(100)-oriented m-HfO<sub>2</sub> surface, 15.1 Å slab by GGA-PBEsol -> E<sub>vac</sub> − E<sub>VBM</sub> 7.27 eV
Ag<sub>3</sub>Zn<sub>3</sub>Al<sub>2</sub> [C2/m] by SCAN+rVV10 (remark: doubtful: it includes the strain energy of another functional's geometry) -> ΔE<sub>f</sub> -0.03 eV atom⁻¹
Li<sub>4</sub>Ge<sub>2</sub>S<sub>5</sub>O [Cm] by SevenNet-l3i5+D3(BJ) (machine-learned potential) (remark: doubtful: it includes the strain energy of another functional's geometry) -> ΔE<sub>f</sub> -1.09 eV atom⁻¹
ordered K<sub>0.5</sub>Na<sub>0.5</sub>AgI<sub>2</sub> [I222] by GGA-PBEsol -> optical absorption threshold at 10 per micron 2.886 eV, reflectivity R(λ = 589 nm) 17.35 %, optical constant n at 589 nm 2.428, k (589 nm) 0.000, optical constant n at 193 nm 2.046, k (193 nm) 1.403
(010)-oriented PbSn<sub>2</sub>Te<sub>3</sub> surface [Immm], 15.9 Å slab by HISS+SOC -> E<sub>vac</sub> − E<sub>VBM</sub> 4.43 eV
Au4Cu [I4/m], (100) surface, 6.4 Å film by r²SCAN -> electron work function 4.85 eV
ordered Si<sub>0.5</sub>Ge<sub>0.5</sub>O<sub>2</sub> [Cmmm] by GGA-PBEsol -> a 6.084 Å, b-axis lattice constant 6.141 Å, c-axis length 2.795 Å
(001)-oriented YScIr surface [Pnma], 17.1 Å slab by r²SCAN -> density of states N(E) averaged over approximately E<sub>F</sub> ± 0.2 eV 0.850 states/eV per atom
BaRh2In [R-3m], (11-20) surface, 4.6 Å film by r²SCAN -> surface energy 0.99 J/m2
Mo2As2P [Cm] by r²SCAN-L (remark: doubtful: it includes the strain energy of another functional's geometry) -> Mo<sub>2</sub>P<sub>3</sub>–Mo<sub>2</sub>As<sub>3</sub> mixing energy (C2/m endmembers as reference) 7.127 meV atom⁻¹
Sc<sub>4</sub>NS [C2/m], P<sub>S</sub> center, 1 of 6 replaced by HSE06 -> density of states N(E) averaged over approximately E<sub>F</sub> ± 0.4 eV 0.444 states/eV per atom
3R-WS2 [R3m], sheet, 1 layer by r²SCAN+D3(BJ) -> energy of cleavage 0.45 J/m2
Ru<sub>6</sub>CuIr<sub>2</sub>Co<sub>6</sub> [Cm] by HSE06 (remark: not the ground state; doubtful: it includes the strain energy of another functional's geometry) -> ΔE<sub>f</sub> 0.13 eV atom⁻¹
(110)-oriented BaScAgS<sub>2</sub>Se surface [Cmcm], 11.5 Å slab by GGA-PBEsol -> CBM depth below vacuum 3.26 eV
(10-10)-oriented CaNi<sub>2</sub> surface [P6<sub>3</sub>/mmc], 13.0 Å slab by r²SCAN -> surface energy 1.07 J/m2
ilmenite-type NiTiO<sub>3</sub>, Cl<sub>O</sub> center, 1 of 24 replaced by r²SCAN+rVV10 (remark: not the ground state) -> energy of substitution 3.73 eV
(001)-oriented Ca<sub>4</sub>O<sub>3</sub>F<sub>2</sub> surface [C2/m], 14.3 Å slab by r²SCAN -> E<sub>vac</sub> − E<sub>VBM</sub> 5.32 eV
Hg<sub>7</sub>Se<sub>3</sub>Te<sub>4</sub> [Cm], Ag<sub>Hg</sub> center (site 6 of 7), 1 of 21 replaced by GGA-PBEsol -> energy of substitution 0.53 eV
ordered Sn<sub>0.125</sub>Ge<sub>0.875</sub>Se<sub>0.875</sub>Te<sub>0.125</sub> [Pmm2], neutral Se<sub>i</sub> center, 32-atom supercell by revM06 -> calculated largest E<sub>g</sub> near the Fermi energy 1.464 eV, calculated HOMO-LUMO energy gap ΔE<sub>HL</sub> 1.464 eV
(010)-oriented Y<sub>2</sub>Ni<sub>2</sub>Sn surface [Immm], 8.3 Å slab by GGA-PBEsol -> calculated band gap 0.00 eV
CoPdNi<sub>2</sub> [P-6m2], Cu<sub>Pd</sub> center, 1 of 9 replaced by r²SCAN+rVV10 (remark: doubtful: it includes the strain energy of another functional's geometry) -> energy of substitution -0.30 eV
PtNi<sub>3</sub>O<sub>6</sub> [R3] by r²SCAN50 -> calculated largest E<sub>g</sub> near the Fermi energy 3.556 eV, calculated HOMO-LUMO energy gap ΔE<sub>HL</sub> 3.556 eV, maximum atom-resolved spin moment 1.826 Bohr magnetons
InSbTe<sub>3</sub> [Pnma], sheet, 3L by HSE06+D3(BJ) -> E<sub>vac</sub> − E<sub>VBM</sub> 5.24 eV
ordered W<sub>0.5</sub>Mo<sub>0.5</sub>SSe [Pmn2<sub>1</sub>], Sc<sub>W</sub> center, 1 of 4 replaced by GGA-PBEsol -> calculated largest E<sub>g</sub> near the Fermi energy 0.224 eV, calculated HOMO-LUMO energy gap ΔE<sub>HL</sub> 0.000 eV; vs lab value: W0.5Mo0.5SSe (alloy, P63/mmc): optical gap 1.74 eV (nanostructure, UV-Vis absorbance)
(101)-oriented Fe<sub>5</sub>Si surface [P4/mmm], 10.6 Å slab by mBEEF -> density of states N(E) averaged over approximately E<sub>F</sub> ± 0.2 eV 0.607 states/eV per atom, spin polarization P close to the Fermi level -46.23 %, maximum atom-resolved spin moment 2.957 Bohr magnetons
V5Se2S2 [C2/m] by r²SCAN -> density of states N(E) averaged over approximately E<sub>F</sub> ± 0.4 eV 0.648 states/eV per atom
Ti<sub>5</sub>Pt<sub>3</sub>Ni<sub>2</sub>Ge<sub>5</sub> [C2], Ga<sub>Ge</sub> center (site 1 of 3), 1 of 10 replaced by r²SCAN+SOC -> calculated largest E<sub>g</sub> near the Fermi energy 0.673 eV, calculated HOMO-LUMO energy gap ΔE<sub>HL</sub> 0.000 eV
Sc<sub>5</sub>SeS<sub>5</sub> [P-1] by HISS -> density of states N(E) averaged over approximately E<sub>F</sub> ± 0.4 eV 0.285 states/eV per atom
Mo2O2Br3Cl5 [P1] by HSE06 -> calculated band gap 1.55 eV
HfNiAuAl [P-3m1], neutral Au vacancy, 32-atom cell by HSE06 -> density of states N(E) averaged over approximately E<sub>F</sub> ± 0.4 eV 0.348 states/eV per atom
VHf<sub>4</sub>TaC<sub>6</sub> [P1], neutral Vac<sub>Hf</sub> center (site 2 of 4), pure-element reservoirs, 36-atom supercell by mBEEF (remark: doubtful: it includes the strain energy of another functional's geometry) -> formation energy E<sub>f</sub> 7.36 eV
AgCu2Al [Pmmn], (100) surface, 12.9 Å film by HISS -> calculated band gap 0.00 eV